gamma-TiAl (space group P4/mmm), 1 + 1 superlattice
functional: PW91
V/N: 16.2 Å3/atom

trigonal Al2 N1 P1 (space group No. 156)
functional: DFT (PBE)
E_f: -0.68 eV/atom

Bi1 S3 Sb1, 2D sheet, 2L, θ = 180°, S atop S
functional: DFT (LDA)
electron affinity (EA): 5.36 eV

monoclinic Al1 As1 Ga1 Sb1 (space group No. 6), superlattice, 3/3 stacking
functional: PET-OMAD-S (machine-learned potential)
V/N: 25.7 Å3/atom

cubic Al1 O3 Sc1 (space group No. 221)
functional: SevenNet-l3i5 (machine-learned potential)
V/N: 9.7 Å3/atom
observed: Al1 O3 Sc1 (Pnma): volume 9.30 Å³/atom (293 K, diffraction)

ZrO2 (space group Pca21)
functional: HSE06@PBE
theoretical energy gap: 5.89 eV
observed: ZrO2 (phase not stated): band gap 5.8 eV

orthorhombic Co2 Fe1 Mn1 Ni2 Pd2 (space group No. 47), superlattice, 1/1 stacking
functional: SevenNet-l3i5 (machine-learned potential)
G_VRH: 69.68 GPa
polycrystalline Young's modulus (Hill): 182.9 GPa
Poisson's ratio (Voigt–Reuss–Hill average): 0.312
longitudinal wave speed c_L in a polycrystal: 5.229 km s⁻¹
isotropic aggregate V_S: 2.730 km s⁻¹
Debye characteristic temperature from elastic data: 392.8 K

tetragonal AgGaS2
functional: HSE06@PBE
theoretical energy gap: 2.03 eV
observed: band gap 2.6 eV